DFT results

We ran r2SCAN+rVV10 on Tb2NBr3 in C2/m and found that its average volume per atom is 25 Å^3/atom. When Na2Pb5Cl12 in C2/m is calculated with r2SCAN+rVV10, the average volume per atom is 28 Å^3/atom. We ran r2SCAN+rVV10 on Zn19SnTe20 in I-4 and found that its average volume per atom is 29 Å^3/atom. When Sr3IrO6 in Fddd is calculated with r2SCAN+rVV10, the average volume per atom is 15 Å^3/atom. When Sr3Ge7Si5O27 in P1 is calculated with HSE06 hybrid DFT, the average volume per atom is 13 Å^3/atom. We ran optB86b-vdW on InSiS in R-3m and found that its average volume per atom is 25 Å^3/atom. We ran r2SCAN+U on MgNiO2 in C2/m and found that its average volume per atom is 9 Å^3/atom. We ran r2SCAN meta-GGA on Ir5Si11 in Im-3m and found that its average volume per atom is 15 Å^3/atom. We ran r2SCAN+rVV10 on Zr3S4 in Cmmm and found that its average volume per atom is 19 Å^3/atom. Experiment gives SrY2O4 (Pnma) a volume of 14.58 Å³/atom (diffraction). When CaFe2O4-type strontium yttrate is calculated with r2SCAN meta-GGA, the average volume per atom is 15 Å^3/atom. We ran DFT (PBEsol) on NaMg11Hf11TiB48 in P6/mmm and found that its average volume per atom is 10 Å^3/atom. We ran r2SCAN meta-GGA on Mg9W12(OH)2S24Br16 in P3 and found that its average volume per atom is 22 Å^3/atom. We ran r2SCAN+rVV10 on BaSrPdTiO6 in F-43m and found that its average volume per atom is 12 Å^3/atom. When tungsten sesquioxide in R-3c is calculated with r2SCAN+U, the average volume per atom is 12 Å^3/atom. We ran r2SCAN meta-GGA on Ag3Zn in P6_3/mmc and found that its average volume per atom is 16 Å^3/atom. When Cu2MgGeO4 in P2/m is calculated with HSE06 hybrid DFT, the average volume per atom is 11 Å^3/atom.